- PdAu (Pm-3m): WC volume 15.9 Å³/atom
- In2GaAlN4 (Cm, #8): revPBE+D3(BJ) calculated band gap 0.81 eV
- sylvite (KCl): DFT (LDA) (remark: without LO-TO splitting) highest zone-center phonon frequency 166 cm-1; vs lab value: highest zone-centre phonon = 145.4 cm⁻¹
- In2AlN2As (Pm, #6), (010)-plane biaxial strain: +0.8%: DFT-PBEsol volume 17.1 Å³/atom